{"formula": "MnCuNa2F8", "sg": "C2/m", "xc": "r²SCAN+U", "atomic volume [Å3/atom]": 12.7}
{"formula": "Ir4Y5Ge10", "sg": "P4/mbm", "xc": "r²SCAN", "atomic volume [Å3/atom]": 19.1}
{"formula": "Ca2GeN", "sg": "Cmcm", "xc": "r²SCAN", "atomic volume [Å3/atom]": 19.6}
{"formula": "C16H12N8S2", "sg": "P-1", "xc": "r²SCAN+rVV10", "atomic volume [Å3/atom]": 10.1, "experimental value": "volume = 10.72 Å³/atom (153 K, diffraction)"}
{"formula": "Au5Ni", "sg": "Cmmm", "xc": "r²SCAN", "atomic volume [Å3/atom]": 16.4}
{"formula": "AgCsTeS3", "sg": "P2_1/c", "xc": "r²SCAN+rVV10", "atomic volume [Å3/atom]": 29.0}
{"formula": "FeAu2", "sg": "C2/m", "xc": "r²SCAN", "atomic volume [Å3/atom]": 15.9}
{"formula": "MoGa2InO6", "sg": "C2/c", "xc": "r²SCAN+U", "atomic volume [Å3/atom]": 12.1}